- Zr2SbP (P6_3/mmc, #194): SCAN+rVV10 theoretical bandgap 0.0 eV
- Mg4VPAs6 (Cm, #8): HSE06 mixing enthalpy with respect to Cmc21 Mg2PAs3 and Cmc21 Mg2VAs3 1.063 meV atom⁻¹
- PbTiF6 (Fm-3m), -3% uniaxial strain along [001]: GGA-PBEsol atomic volume 20 Å³ per atom
- ZrTiNSe (R3m): LDA D(E) averaged from about 0.2 eV below to about 0.2 eV above EF 0.538 states/eV per atom, mean Fermi speed 4.159 10⁵ m/s
- SnNb2O6 (C2/c), -3% biaxial strain in the (001) plane: r²SCAN atomic volume 13 Å³ per atom; vs observed: unstrained SnNb2O6 (C2/c): volume = 12.87 Å³/atom (diffraction)
- Ti2MoWGe4Si4 (C222, #21): GGA-PBEsol atomic volume 14 Å³ per atom
- Sc3CoAu2 (P4/mmm, #123): r²SCAN net magnetization 0.1 μ_B/atom
- ScCuSi (P63/mmc), +0.8% biaxial strain in the (0001) plane: HSE06 lowest q = 0 optical phonon frequency ν_opt (minus sign if imaginary) -163.2 cm⁻¹
- dilead trioxide (Pb2O3) (P2_1/c, #14): LDA (remark: doubtful: it includes the strain energy of another functional's geometry) formation enthalpy -1.3 eV atom⁻¹; vs observed: formation enthalpy = -491.7 kJ/mol (298 K)
- C (Fd-3m), +2.4% uniaxial strain along [111]: rev-vdW-DF2 elastic strain energy 11.34 meV atom⁻¹, longitudinal stress in uniaxial tension (+) or compression (−) 25.80 GPa
- NaFeSe2 (I-4m2, #119): HSE06 (remark: not the ground state) theoretical bandgap 0.0 eV
- Te5Se3O18 (R3): rVV10 atomic volume 14 Å³ per atom